compound; symmetry; case; theory; remark; result; expt.
ScYAl2N4; P2/m; -; PBEsol; -; "ρ_calc 4.802 g/cm³; ⟨dNN⟩ 2.141 Å; cell parameter a 5.322 Å; unit-cell edge length b 3.117 Å; cell length c 5.398 Å; lattice angle β of the conventional cell 109.7 °"; -
trigonal Zn2STe; #156; -2.25% biaxial strain in the (11-20) plane, other dimensions held; PBEsol; doubtful: the gap is so narrow that the bands may be inverted; electron effective mass m* 0.14 mₑ; -
orthorhombic ZnMnTe2; #47; +0.75% biaxial strain in the (010) plane; revTPSS; -; computed Eg 0.0 eV; unstrained ZnMnTe2 (alloy, F-43m): optical gap 2.0 eV (UV-vis-NIR absorption edge)
MnIrB2P2; P1; at 2 GPa; r2SCAN; doubtful: the cells may differ in a second way, such as a distortion that only some of them made, so their differences needn't come from the stated change; DOS within ~0.2 eV of EF 0.103 states/eV per atom; -
alpha-cristobalite silicon dioxide; -; +2% biaxial strain in the (100) plane, other dimensions held; MS2; -; computed Eg 5.9 eV; unstrained SiO2 (phase not stated): band gap 9.0 eV (300 K)
monoclinic CoPd2Fe; #10; -; PET-OMat-S (machine-learned potential); -; ΔHf 0.0 eV per atom; -
WMoS4; -; sheet, -0.75% uniaxial strain along a shortest lattice vector; GFN1-xTB (tight binding); -; "energy difference ΔE with respect to the unstrained lattice 0.516 meV per atom; uniaxial stress (tension positive) -0.749 N/m"; -
NdLaBr4; -; sheet; HSEsol; -; net spin moment 0.7 Bohr magnetons per atom; -
tetragonal Ba2InSbO6; #123; -; HSEsol; doubtful: the step to a band edge, which was taken from another method's bands, may not hold here; computed Eg 1.1 eV; -
orthorhombic B2AlN3; #44; -; PBEsol; -; B0 302 GPa; -
NbN; Fm-3m; -; optB88-vdW; -; volume 11 Å³ per atom; volume 10.57 Å³/atom (diffraction)
TiSiC2; R3m; -; PBE; -; electron effective mass m* 0.81 mₑ; -